Crystal; Symmetry; Case; Functional; Remark; Result; experiment
Al2GeO5; Cmcm; -; hybrid DFT (HSE06); -; calculated least direct gap 6.02 eV; -
GaHo3O6; Cmc21; -; r²SCANh; 4f levels left out; calculated band gap 5.2 eV; -
AlTa3O9; Pmc21; -; TASK; -; calculated excess of the least direct gap over the band gap in TASK 0.01 eV; -
Cu2La3Ge4; C2/m; -; DFT (r2SCAN); -; magnetic moment 0.0 μB/atom; -
Zr2Mg; R-3m; -; rev-vdW-DF2; -; volume 23 Å³/atom; -
Ga8Au3Tb3(1 3 0) surface; Immm; -; DFT (r2SCAN); -; surface energy 1.0 J/m2; -
GaNi2Dy; Pmma; -; DFT (r2SCAN); -; volume 16 Å³/atom; -
UCaBa2O6; P21/c; -; DFT (r2SCAN); -; magnetic moment 0.0 μB/atom; -
beta-MgMoO4; C2/m; gap: own, wavelength: 589, thickness: 500; r²SCAN with independent particles and r²SCAN's gap; -; "spread of the onset of absorption between polarisations 0.18 eV; absorption coefficient at 589 nm 0.00 per μm; limiting solar efficiency of a film 500 nm thick 0.0 %; electronic permittivity by independent particles 4.11; Abbe number 19.8"; -
Cd3Te2S; P3m1; -; strained cells' levels (r²SCAN, without spin-orbit coupling); -; holes' deformation potential 2.7 eV; -
ThOSe; P4/nmm; -; hybrid DFT (HSE06); -; calculated least direct gap 1.57 eV; band gap = 1.65 eV (single crystal, single-crystal optical absorption)
Ga2V5C3; R-3m; -; DFT (r2SCAN); -; phonon-limited resistivity at 300 K along the best direction in r2SCAN, with any correction for spin-orbit coupling 16.42 μΩ cm; -
Ti2CSe; P63/mmc; temperature: 300; Boltzmann equation in PET-MAD, on a structure that the potential relaxed and DFT didn't; "without scattering by electrons; metallic, and in good metals electrons carry most of the heat; the lattice part leaves out scattering by electrons, so may be too high"; "lattice thermal conductivity along b at 300 K by the Boltzmann equation in a learned potential 25.99 W/(m K); lattice thermal conductivity along c at 300 K by the Boltzmann equation in a learned potential 20.62 W/(m K)"; -
NbYSr2O6(3 1 1) surface; Fm-3m; -; r²SCAN+rVV10; perhaps lowered by a distortion; surface energy 1.3 J/m2; -
Sc2Zn2O5; R3m; -; hybrid DFT (HSE06); -; calculated band gap 4.3 eV; -
Fe4AlGe; C2/m; element: Fe; r²SCAN, calibrated; -; isomer shift of ⁵⁷Fe 0.23 mm/s; -
MnNaAsO4; Pnma; -; Boltzmann equation in r²SCAN+U; without scattering by spins; "ratio of the best direction's lattice thermal conductivity to the worst's at 300 K by the Boltzmann equation in r2SCAN+U 1.41; lattice thermal conductivity in its worst direction at 300 K by the Boltzmann equation in r2SCAN+U 2.42 W/(m K); mean lattice thermal conductivity at 300 K by the Boltzmann equation in r2SCAN+U 2.95 W/(m K)"; -
Hg3K2Ge2Se8; Aea2; -; DFT (r2SCAN); -; magnetic moment 0.0 μB/atom; -
Sc3MgRh4; Im-3m; spin-orbit: if heavy; DFT (r2SCAN); -; "phonon-limited resistivity at 300 K along the best direction in r2SCAN, with any correction for spin-orbit coupling 4.99 μΩ cm; ratio of the highest to the lowest resistivity by direction in r2SCAN, with any correction for spin-orbit coupling 1.00; phonon-limited resistivity at 77 K by Ziman's formula in r2SCAN, with any correction for spin-orbit coupling 0.71 μΩ cm; rise of the phonon-limited resistivity with temperature at 300 K in r2SCAN, with any correction for spin-orbit coupling 0.371 % per K; Drude lifetime of the electrons at 300 K in r2SCAN, with any correction for spin-orbit coupling 38.2 fs; plasma energy in r2SCAN, with any correction for spin-orbit coupling 5.07 eV"; -
NbZrN; P4/nmm; -; DFT (r2SCAN); -; "density 7.58 g/cm³; energy above competing phases 42 meV/atom; cohesive energy 6.90 eV/atom; states at Fermi level 0.46 per eV per atom"; -
In5Bi3; I4/mcm; -; DFT (PBEsol); -; bulk modulus 46 GPa; -
LiCoSbO4; Imma; temperature: 300, mass of: Sb, mass: 58.9; Boltzmann equation in r²SCAN, with Sb's mass set to 58.9; -; "mean width of the phonons, as a share of their frequency, at 300 K by the Boltzmann equation in r2SCAN, with one element's mass changed 1.33 %; share of the lattice thermal conductivity that is tunnelling between modes at 300 K by the Boltzmann equation in r2SCAN, with one element's mass changed 3.91 %; share of the heat-carrying phonons' scattering that is by four-phonon collisions at 300 K by the Boltzmann equation in r2SCAN, with one element's mass changed 4.1 %; free path beyond which half of the heat is carried at 300 K by the Boltzmann equation in r2SCAN, with one element's mass changed 45.2 nm"; -
V3Sc2O8; C2/m; -; DFT (r2SCAN); -; volume 11 Å³/atom; -
AgMg2GaSe4; Pmn21; -; hybrid DFT (HSE06); -; calculated band gap 2.6 eV; -
Co5Fe11; P4/mmm; -; r²SCAN+DMFT at 600 K with a fixed double counting; -; "resistivity's change with a tenth of the assumed scattering rate 10 %; paramagnet's power factor at 600 K by DMFT 0.0 μW/(cm K²); paramagnet's electronic thermal conductivity at 600 K by DMFT 19.9 W/(m K)"; -
MnMg3Te4; I-42m; -; r²SCAN, with HSE06's ε∞; -; static dielectric constant 8; -
Tb2SbO2; I4/mmm; -; r²SCAN, with independent particles; -; "film's extinction coefficient k at 365 nm 0.58; film's refractive index n at 365 nm 2.83"; -
InPdCa; P-62m; -; DFT (r2SCAN); -; formation energy -0.7 eV/atom; -
Y4CBi2(0 0 1) surface; I4/mmm; -; r²SCAN+rVV10; -; surface energy 0.6 J/m2; -
CuAsSe; Pmn21; -; DFT (r2SCAN); -; bulk modulus 80 GPa; -
cubic spinel Al2ZnS4(1 0 0) surface; -; -; DFT (r2SCAN); -; surface energy 0.7 J/m2; -
TiSn7O16; Immm; -; DFT (r2SCAN); -; formation energy -2.0 eV/atom; -